Computed values

Q: What does DFT (PBEsol) give for a (112̄0)-oriented surface of rhombohedral Zr₂AlC in R3̄m, #166 (t_film = 9.9 Å)?
A: The surface energy is 2.30 J/m².

Q: What does DFT (PBEsol) give for a (112̄0)-oriented surface of rhombohedral Zr₂GaC in R3m, #160 (t_film = 8.2 Å)?
A: The surface energy is 2.03 J/m².

Q: What does mBEEF give for the neutral Ca_I defect in rhombohedral KCa₂O₆I in R3, #146 (cell size N_atoms = 40)?
A: The net spin moment of the cell is 5 μB and the largest spin moment on one atom is 0.914 μB.

Task: estimate the N12 result for a (101̄0)-oriented surface of trigonal Cd₆Se₅Te in P31m, #157 (t_film = 6.5 Å) (remark: doubtful: it includes the strain energy of another functional's geometry).
Answer: surface energy 0.22 J/m²

Q: What does HSE06 hybrid DFT give for La2FeZnO6 in R-3 (remark: doubtful: the run may have ended in a false, metastable or unconverged electronic or spin state)?
A: The largest spin moment on one atom is 2.114 μB.

Q: What does r2SCAN+rVV10 give for a (112̄0)-oriented surface of trigonal PdNiIn₂Bi in P3m1, #156 (t_film = 8.9 Å)?
A: The density of states within about 0.2 eV of the Fermi level is 0.454 states/eV per atom.

Task: estimate the MS1 result for monoclinic LaTaO₄ (lanthanum tantalate) in P2/c, #13.
Answer: volume 13.9 Å³ per atom
Experimentally, LaTaO4 (Cmc21) has a volume of 13.61 Å³/atom (diffraction).

Task: estimate the DFT-LDA result for a neutral Se interstitial in ZnAl2Se4 in P-42m (56-atom cell).
Answer: calculated widest gap near the Fermi level 1.408 eV and calculated gap between filled and empty levels 1.408 eV
In experiments on undoped ZnAl2Se4 (I-4), the band gap is 3.52 eV (13 K, optical energy gap).

Task: estimate the HSEsol result for the Zr_Ba defect in tetragonal BaTa₄O₆ in P4/mmm, #123 (1 in every 4 substituted) (remark: doubtful: a missing or small moment may come from starting with too little spin, or none).
Answer: density of states within about 0.4 eV of the Fermi level 0.202 states/eV per atom

Q: What does DFT-LDA give for the neutral V_C defect in rhombohedral Y₂CI₂ in R3̄m, #166 (cell size N_atoms = 35) (remark: doubtful)?
A: The net spin moment of the cell is 0.000 μB.

Q: What does HSEsol give for a (101)-oriented slab of TiAg (≈14 Å thick, Ag → Au substitution at the outermost Ag sites)?
A: The density of states within about 0.2 eV of the Fermi level is 0.451 states/eV per atom.

Q: What does DFT (PBEsol) give for the Te_Zn defect in orthorhombic ZnGeO₃ (zinc metagermanate) in Pnma, #62 (1 in every 8 substituted)?
A: The substitution energy is 4.68 eV.

Q: What does rMS-RPBEl give for a neutral Sb-on-Y antisite (next to 1 Ge, 2 Sb and 3 Se) in Y6Ge2SbSe3 in P-1 (36-atom cell, from the pure elements) (remark: doubtful: it includes the strain energy of another functional's geometry)?
A: The defect formation energy is 3.11 eV.

Q: What does r2SCAN meta-GGA give for a (101̄0)-oriented surface of hexagonal Ta₂RuFe₃ in P6₃/mmc, #194 (t_film = 12.4 Å)?
A: The surface energy is 2.68 J/m².

Q: What does PET-OMat-S (machine-learned potential) give for the neutral Sn_Si defect (site 2 of 9) in monoclinic ordered Sn₀.₀₆₂₅Ge₀.₃₇₅Si₀.₅₆₂₅ in Pm, #6 (32-atom supercell, referenced to the pure elements)?
A: The defect formation energy is 0.50 eV.

Task: estimate the TM result for a neutral Sc vacancy (12-fold site) in Sc6RuBi2 in P-62m (27-atom cell).
Answer: density of states within about 0.4 eV of the Fermi level 0.921 states/eV per atom

Task: estimate the DFT (PBEsol) result for a (101)-oriented surface of tetragonal Nb₄GaSb₂ in I4/mcm, #140 (t_film = 11.2 Å).
Answer: calculated band gap 0.00 eV

Task: estimate the WC result for a (100)-oriented surface of tetragonal MgZr₂Sn in I4/mmm, #139 (t_film = 4.3 Å).
Answer: density of states within about 0.2 eV of the Fermi level 1.707 states/eV per atom

Q: What does PET-OMat-S+D3(BJ) (machine-learned potential) give for the neutral Al_As defect (site 3 of 7) in rhombohedral InGa₃Al₃As₇ in R3m, #160 (42-atom supercell, referenced to the pure elements)?
A: The defect formation energy is 2.57 eV.

Task: estimate the r2SCAN meta-GGA result for a neutral Cl vacancy in KAcCl4 in P4/mmm (24-atom cell, from the pure elements).
Answer: defect formation energy 4.72 eV

Q: What does DFT (PBEsol) give for Ta12Ir3Rh in Fm-3?
A: The volume is 16.7 Å³ per atom.

Q: What does r2SCAN meta-GGA give for NbVGe2Sb2 in P4mm?
A: The volume is 18.2 Å³ per atom.

Task: estimate the r2SCAN meta-GGA result for orthorhombic ScMo₂Al₂In₂ in Imm2, #44.
Answer: bulk modulus 132 GPa

Task: estimate the HSE12s result for a (110)-oriented surface of cubic ScAgZn₂ in Fm3̄m, #225 (t_film = 18.0 Å).
Answer: calculated band gap 0.00 eV